zvyagintsevite (Pd₃Pb)
functional: PET-OMAD-S (machine-learned potential)
longitudinal wave velocity of the polycrystalline aggregate: 3.983 km/s
shear sound speed (polycrystalline): 1.958 km/s
Debye temperature derived from elastic moduli: 257.3 K

gamma-CuI (F-43m), at 2 GPa
functional: PET-OMAD-S (machine-learned potential)
longitudinal wave velocity of the polycrystalline aggregate: 3.529 km/s
shear sound speed (polycrystalline): 1.517 km/s
Debye temperature derived from elastic moduli: 173.5 K
expt.: CuI (zincblende, F-43m) at ambient pressure: longitudinal speed of sound 2.797 km/s (single crystal, 300 K, Hill average of single-crystal constants, ultrasonic pulse), Debye temperature 181 K

MnCr2Te4 (P-1)
functional: PBEsol
longitudinal wave velocity of the polycrystalline aggregate: 3.473 km/s
shear sound speed (polycrystalline): 1.966 km/s
Debye temperature derived from elastic moduli: 229.7 K

cubic Zr₆GaSb (Pm3̄)
functional: PET-OMat-S (machine-learned potential)
longitudinal wave velocity of the polycrystalline aggregate: 4.498 km/s
shear sound speed (polycrystalline): 2.264 km/s
Debye temperature derived from elastic moduli: 271.5 K

orthorhombic Co₆Zn₃Si₂Ge (Cmmm)
functional: HSE06
longitudinal wave velocity of the polycrystalline aggregate: 6.226 km/s
shear sound speed (polycrystalline): 3.349 km/s
Debye temperature derived from elastic moduli: 500.6 K

orthorhombic Nb₃MoW (Cmcm)
functional: PBEsol
longitudinal wave velocity of the polycrystalline aggregate: 5.393 km/s
shear sound speed (polycrystalline): 2.569 km/s
Debye temperature derived from elastic moduli: 337.3 K

orthorhombic MgPtZn (Amm2)
functional: PBEsol
longitudinal wave velocity of the polycrystalline aggregate: 4.353 km/s
shear sound speed (polycrystalline): 2.253 km/s
Debye temperature derived from elastic moduli: 304.5 K

cubic Ba₂NiSbO₆ (Fm3̄m)
functional: PET-OMAD-S (machine-learned potential)
longitudinal wave velocity of the polycrystalline aggregate: 5.954 km/s
shear sound speed (polycrystalline): 3.393 km/s
Debye temperature derived from elastic moduli: 479.5 K

Ca4H6BrCl (C2/m)
functional: PBEsol
remark: doubtful: it relaxed to a cell whose proportions differ from the given one's by over 8%
longitudinal wave velocity of the polycrystalline aggregate: 5.610 km/s
shear sound speed (polycrystalline): 3.316 km/s
Debye temperature derived from elastic moduli: 454.1 K

triclinic Ag₂B₂Se₃S (P1)
functional: PBEsol
longitudinal wave velocity of the polycrystalline aggregate: 2.889 km/s
shear sound speed (polycrystalline): 1.630 km/s
Debye temperature derived from elastic moduli: 197.5 K

monoclinic ScVO₄ (P2/c)
functional: r2SCAN
longitudinal wave velocity of the polycrystalline aggregate: 7.502 km/s
shear sound speed (polycrystalline): 3.708 km/s
Debye temperature derived from elastic moduli: 570.5 K

cubic YZrCu₂ (Fm3̄m)
functional: PBEsol
longitudinal wave velocity of the polycrystalline aggregate: 4.457 km/s
shear sound speed (polycrystalline): 2.050 km/s
Debye temperature derived from elastic moduli: 260.8 K

monoclinic Cu₃Si₂ (C2/m)
functional: PBEsol
longitudinal wave velocity of the polycrystalline aggregate: 5.545 km/s
shear sound speed (polycrystalline): 2.700 km/s
Debye temperature derived from elastic moduli: 391.2 K

monoclinic Mn₂FeCo₃Si₆ (C2/m)
functional: PBEsol
longitudinal wave velocity of the polycrystalline aggregate: 7.449 km/s
shear sound speed (polycrystalline): 3.821 km/s
Debye temperature derived from elastic moduli: 584.6 K

monoclinic BaCa₂I₄Br₂ (C2)
functional: PBEsol
longitudinal wave velocity of the polycrystalline aggregate: 2.601 km/s
shear sound speed (polycrystalline): 1.205 km/s
Debye temperature derived from elastic moduli: 117.3 K

trigonal TaGeAs (P3₂12)
functional: r2SCAN
longitudinal wave velocity of the polycrystalline aggregate: 4.855 km/s
shear sound speed (polycrystalline): 2.686 km/s
Debye temperature derived from elastic moduli: 350.8 K

monoclinic Co₂PdNi₂ (C2/m)
functional: PBEsol
longitudinal wave velocity of the polycrystalline aggregate: 5.964 km/s
shear sound speed (polycrystalline): 3.148 km/s
Debye temperature derived from elastic moduli: 466.4 K

cubic Ru₄Hf₃Si (Im3̄m)
functional: PBEsol
longitudinal wave velocity of the polycrystalline aggregate: 5.397 km/s
shear sound speed (polycrystalline): 2.954 km/s
Debye temperature derived from elastic moduli: 394.6 K

monoclinic Mg₂Hf₂AsP₃ (Pm)
functional: PBEsol
longitudinal wave velocity of the polycrystalline aggregate: 5.038 km/s
shear sound speed (polycrystalline): 2.841 km/s
Debye temperature derived from elastic moduli: 354.6 K

tetragonal YHfRuIr (I4/mmm)
functional: HSE06
longitudinal wave velocity of the polycrystalline aggregate: 4.690 km/s
shear sound speed (polycrystalline): 2.541 km/s
Debye temperature derived from elastic moduli: 320.1 K

HfCo3B (Pm-3m)
functional: PBEsol
longitudinal wave velocity of the polycrystalline aggregate: 5.966 km/s
shear sound speed (polycrystalline): 3.232 km/s
Debye temperature derived from elastic moduli: 481.7 K

monoclinic InGa₃NAs₃ (Cm)
functional: PET-OMAD-S (machine-learned potential)
longitudinal wave velocity of the polycrystalline aggregate: 4.564 km/s
shear sound speed (polycrystalline): 2.460 km/s
Debye temperature derived from elastic moduli: 297.6 K

B2 ZnY
functional: PET-OMAD-S (machine-learned potential)
longitudinal wave velocity of the polycrystalline aggregate: 4.122 km/s
shear sound speed (polycrystalline): 2.272 km/s
Debye temperature derived from elastic moduli: 269.8 K
expt.: Debye temperature 307 K (from the elastic constants, on a single crystal)

monoclinic InAl₇N₅AsP₂ (Pm)
functional: PBEsol
longitudinal wave velocity of the polycrystalline aggregate: 7.262 km/s
shear sound speed (polycrystalline): 3.885 km/s
Debye temperature derived from elastic moduli: 530.5 K